[MACE-MPA-0 (machine-learned potential)] La2MoSbS2 in P-4m2: formation energy = -1.15 eV per atom
[PET-OMAD-S (machine-learned potential)] TiSn3S4Se4 in Cm, uniaxial strain ∥ [100]: -3%: energy relative to the unstrained cell = 4.312 meV/atom, uniaxial stress, positive in tension = -1.945 GPa
[WC] Hf2CAl in Imm2: density of states within about 0.2 eV of the Fermi level = 0.589 states/eV per atom, mean Fermi velocity = 2.945 10⁵ m/s
[DFT-PBEsol] beta-Sn, uniaxial strain ∥ [110]: -1.6%: computed band gap = 0.00 eV [lab value: unstrained Sn (I41/amd): band gap 0 eV (a metal, no gap)]